First-principles data

1. In7As3Sb4 (R3m), Sn substituting for Sb (site 4 of 4), 8.33% Sn: DFT-r2SCAN lattice parameter a 4.488 Å, c-axis length 77.68 Å, mean dopant–neighbour distance over the 4 closest atoms 2.767 Å, atomic volume change ΔΩ/Ω_0 -0.104 %
2. NbMo2Pt4Al4 (Cm): DFT-r2SCAN lattice parameter a 9.265 Å, unit cell dimension b 3.875 Å, c-axis length 9.511 Å
3. ScBr2I (C2/m), Y substituting for Sc, 1 in 8: r2SCAN+D3(BJ) lattice parameter a 6.757 Å, unit cell dimension b 12.28 Å, c-axis length 6.789 Å, mean dopant–neighbour distance over the 6 closest atoms 2.858 Å, atomic volume change ΔΩ/Ω_0 1.750 %
4. ZrHf3CN2 (R3m, rhombohedral), Cl replacing N (Cl_N) (next to 6 Hf), 1 out of 8: DFT-r2SCAN lattice parameter a 3.257 Å, c-axis length 32.24 Å, mean dopant–neighbour distance over the 6 closest atoms 2.498 Å, atomic volume change ΔΩ/Ω_0 2.624 %
5. Hf2NbGe (P4/mmm): DFT-r2SCAN lattice parameter a 3.507 Å, c-axis length 6.126 Å, crystal density 11.51 g/cm³, nearest-neighbor distance averaged over all atoms 2.904 Å, shortest interatomic contact 2.893 Å
6. Co3Fe2 (I4/mmm, tetragonal), Ni replacing Co (Ni_Co) (8-fold site), 1 out of 15: DFT-PBEsol lattice parameter a 2.794 Å, c-axis length 13.96 Å, mean dopant–neighbour distance over the 8 closest atoms 2.447 Å, atomic volume change ΔΩ/Ω_0 0.038 %
7. trilayer nickelate Ni3La4O8: DFT-r2SCAN lattice parameter a 3.949 Å, c-axis length 26.23 Å [measured: a = 3.971, c = 26.106 Å (diffraction)]
8. Pb6SSe3Te2 (C2/m, monoclinic): DFT-HSE06 lattice parameter a 7.662 Å, unit cell dimension b 13.30 Å, c-axis length 7.663 Å
9. TaCaNO2 (I4/mcm, tetragonal): DFT-r2SCAN lattice parameter a 5.459 Å, c-axis length 8.150 Å
10. Mg3Ru (I4/mmm): DFT-r2SCAN lattice parameter a 4.108 Å, c-axis length 16.30 Å, crystal density 4.200 g/cm³, nearest-neighbor distance averaged over all atoms 2.856 Å, shortest interatomic contact 2.839 Å
11. AlGa6Mg (P4/mmm, tetragonal), Sn replacing Ga (Sn_Ga) (next to 8 Ga and 4 Mg), with 8.33% tin: DFT-r2SCAN lattice parameter a 4.207 Å, c-axis length 8.231 Å, mean dopant–neighbour distance over the 12 closest atoms 3.055 Å, atomic volume change ΔΩ/Ω_0 4.010 %
12. Cu5PdY6 (Cmmm, orthorhombic), Pt replacing Cu (Pt_Cu) (site 2 of 3), 1 out of 15: DFT-r2SCAN lattice parameter a 4.910 Å, unit cell dimension b 14.74 Å, c-axis length 6.935 Å, mean dopant–neighbour distance over the 14 closest atoms 3.215 Å, atomic volume change ΔΩ/Ω_0 0.083 %
13. ordered Ta0.2Nb0.8 (I4/m, tetragonal), Ti replacing Ta (Ti_Ta), 1 out of 5: DFT-r2SCAN lattice parameter a 7.386 Å, c-axis length 3.296 Å, mean dopant–neighbour distance over the 8 closest atoms 2.877 Å, atomic volume change ΔΩ/Ω_0 -0.241 %
14. ordered Sr0.5Ca0.5Te2 (P4/nbm, tetragonal): DFT-r2SCAN lattice parameter a 6.975 Å, c-axis length 8.248 Å
15. Fe3Si (Fm-3m, cubic), Mo replacing Fe (Mo_Fe) (next to 4 Fe and 4 Si), with 16.7% molybdenum: DFT-PBEsol lattice parameter a 5.653 Å, mean dopant–neighbour distance over the 8 closest atoms 2.502 Å, atomic volume change ΔΩ/Ω_0 6.914 %
16. MnCaBa2O6 (Fm-3m, cubic), Fe replacing Mn (Fe_Mn), 1 out of 4: DFT-PBEsol lattice parameter a 8.139 Å, mean dopant–neighbour distance over the 6 closest atoms 1.848 Å, atomic volume change ΔΩ/Ω_0 0.149 %
17. LaAcK2S4 (P2/m, monoclinic): DFT-r2SCAN lattice parameter a 7.555 Å, unit cell dimension b 4.361 Å, c-axis length 7.759 Å
18. PdV4 (Fmmm, orthorhombic): DFT-r2SCAN lattice parameter a 3.098 Å, unit cell dimension b 4.277 Å, c-axis length 20.47 Å, crystal density 7.596 g/cm³, nearest-neighbor distance averaged over all atoms 2.523 Å, shortest interatomic contact 2.494 Å
19. PtTiSi (P6_3mc, hexagonal), Au replacing Pt (Au_Pt), 1 out of 12: DFT-r2SCAN lattice parameter a 4.130 Å, c-axis length 6.253 Å, mean dopant–neighbour distance over the 7 closest atoms 2.599 Å, atomic volume change ΔΩ/Ω_0 0.253 %
20. Al5NiY (P4/mmm, tetragonal): DFT-r2SCAN lattice parameter a 4.203 Å, c-axis length 6.798 Å
21. As2S2Se, P substituting for As (site 2 of 2) in a sheet, 1 in 8: DFT-r2SCAN lattice parameter a 9.660 Å, unit cell dimension b 11.65 Å, distance between the outermost atomic planes 3.491 Å, mean dopant–neighbour distance over the 3 closest atoms 2.200 Å, change in the in-plane area per atom -0.360 %
22. Al3Ga4CuLa2 (C222, orthorhombic), Si replacing Ga (Si_Ga) (site 2 of 3), 1 out of 12: DFT-r2SCAN lattice parameter a 6.146 Å, unit cell dimension b 6.174 Å, c-axis length 10.47 Å, mean dopant–neighbour distance over the 4 closest atoms 2.558 Å, atomic volume change ΔΩ/Ω_0 -0.201 %
23. ordered Hg0.5Zn0.5S0.75Se0.25 (Cm, monoclinic): DFT-HSE06 lattice parameter a 15.02 Å, unit cell dimension b 4.044 Å, c-axis length 7.037 Å, crystal density 6.210 g/cm³, nearest-neighbor distance averaged over all atoms 2.420 Å, interaxial angle β in the conventional cell 117.8 degrees
24. YAgSn, (10-10) film, about 8 Å thick: DFT-PBEsol lattice parameter a 4.665 Å, unit cell dimension b 7.293 Å, nearest-neighbor distance averaged over all atoms 2.877 Å, distance between the outermost atomic planes 6.774 Å
25. AlGaInSb3 (P2, monoclinic): DFT-r2SCAN lattice parameter a 6.290 Å, unit cell dimension b 6.309 Å, c-axis length 9.900 Å
26. PtCaSi (P2_1/c, monoclinic): DFT-r2SCAN lattice parameter a 5.941 Å, unit cell dimension b 5.883 Å, c-axis length 7.707 Å, crystal density 7.325 g/cm³, nearest-neighbor distance averaged over all atoms 2.553 Å, interaxial angle β in the conventional cell 117.6 degrees [measured: a = 5.889 Å (polycrystal, Rietveld refinement, on the paper's own axes)]
27. TiCaSb2 (R-3m, rhombohedral), Nb replacing Ti (Nb_Ti), 1 out of 7: DFT-r2SCAN lattice parameter a 4.086 Å, c-axis length 21.84 Å, mean dopant–neighbour distance over the 6 closest atoms 2.850 Å, atomic volume change ΔΩ/Ω_0 -0.122 %
28. Cs4Rb2SbBi (P-6m2, hexagonal), Sr replacing Cs (Sr_Cs) (next to 1 Bi, 4 Cs, 3 Rb and 3 Sb), 1 out of 16: DFT-r2SCAN lattice parameter a 6.494 Å, c-axis length 11.87 Å, mean dopant–neighbour distance over the 11 closest atoms 4.068 Å, atomic volume change ΔΩ/Ω_0 -0.946 %
29. RuSc4Mg3 (P4/mmm, tetragonal): DFT-r2SCAN lattice parameter a 3.250 Å, c-axis length 16.51 Å
30. TaTi3C2 (P6_3/mmc, hexagonal), P replacing C (P_C), 1 out of 16: DFT-r2SCAN lattice parameter a 3.045 Å, c-axis length 19.69 Å, mean dopant–neighbour distance over the 6 closest atoms 2.282 Å, atomic volume change ΔΩ/Ω_0 1.629 %
31. Ca2FeN2 (C2/m): DFT-PBEsol (remark: not the ground state) lattice parameter a 10.68 Å, unit cell dimension b 4.908 Å, c-axis length 6.566 Å, crystal density 3.695 g/cm³, nearest-neighbor distance averaged over all atoms 2.028 Å, interaxial angle β in the conventional cell 121.1 degrees
32. CaF2 (Fm-3m), W substituting for Ca, 1 in 8: DFT-HSE06 lattice parameter a 5.499 Å, mean dopant–neighbour distance over the 8 closest atoms 2.421 Å, atomic volume change ΔΩ/Ω_0 1.649 %